K2MnF6 (P63mc): calculated and measured properties

### Lattice constant c
| source | value | notes |
|---|---|---|
| PBE+U | 9.534 Å | calculated |
| expt. | 9.35 Å | hexagonal, X-ray diffraction |
| expt. | 9.24 Å | powder, Debye-Scherrer X-ray diffraction |
| expt. | 9.33 Å | hexagonal, X-ray diffraction |
| expt. | 9.3 Å | hexagonal, X-ray powder diffraction |

### Lattice constant a
| source | value | notes |
|---|---|---|
| PBE+U | 5.836 Å | calculated |
| expt. | 5.7 Å | hexagonal, X-ray diffraction |
| expt. | 5.67 Å | hexagonal, X-ray diffraction |

### Density
| source | value | notes |
|---|---|---|
| r2SCAN+U | 3.18 g/cm³ | calculated |
| r2SCAN | 3.19 g/cm³ | calculated |
| PBE | 2.91 g/cm³ | calculated |
| HSE06 | 3.02 g/cm³ | calculated |
| expt. | 2.93 g/cm³ | hexagonal, pycnometry |
| expt. | 3.1 g/cm³ | hexagonal, X-ray diffraction |